{"compound": "orthorhombic CsPbBr3", "space_group": "Pnma", "method": "HSE", "calculated electronic band gap [eV]": 3.74}
{"compound": "ZrAu", "space_group": "P4/nmm", "system": "(001) surface, 12.6 Å film", "method": "r2SCAN+SOC", "calculated electronic band gap [eV]": 0.00}
{"compound": "Rh2O3(II)-type indium(III) oxide", "method": "HSE06@PBE", "calculated electronic band gap [eV]": 2.40, "measured": "In2O3 (phase not stated): optical gap 3.7 eV (direct)"}
{"compound": "RbSr2TaO5", "space_group": "Immm", "system": "(100) slab, 8.0 Å film", "method": "optB86b-vdW", "calculated electronic band gap [eV]": 2.00}
{"compound": "D019 MoCo3", "space_group": "P63/mmc", "method": "HISS", "calculated electronic band gap [eV]": 0.00}
{"compound": "anti-CdI2-type CTa2", "system": "(11-20) slab, 7.7 Å film", "method": "rev-vdW-DF2", "calculated electronic band gap [eV]": 0.00, "measured": "bulk CTa2 (P-3m1): band gap 0 eV (a metal, no gap)"}
{"compound": "AgCuGa4", "space_group": "P4/mmm", "system": "(101) slab, 3.4 Å film", "method": "HSE", "calculated electronic band gap [eV]": 0.00}
{"compound": "FePt5", "space_group": "P-62m", "system": "(10-10) slab, 12.4 Å film", "method": "r²SCAN", "calculated electronic band gap [eV]": 0.00}
{"compound": "Sc2ZnGa", "system": "(110)-oriented film, about 9 Å thick, with Al for the outermost Ga", "method": "HSE", "calculated electronic band gap [eV]": 0.00}
{"compound": "Ca2Sb2O2Se3", "space_group": "C2/m", "method": "SCAN", "calculated electronic band gap [eV]": 0.30}
{"compound": "Rh2S3", "space_group": "Pbcn", "system": "(010) surface, 11.9 Å film", "method": "HSE", "calculated electronic band gap [eV]": 0.66, "measured": "bulk Rh2S3 (Pbcn): band gap 0.8 eV (300 K, thermal activation)"}
{"compound": "zirconium dioxide", "space_group": "Pbcn", "method": "HISS", "calculated electronic band gap [eV]": 6.88, "measured": "ZrO2 (phase not stated): band gap 5.8 eV (indirect)"}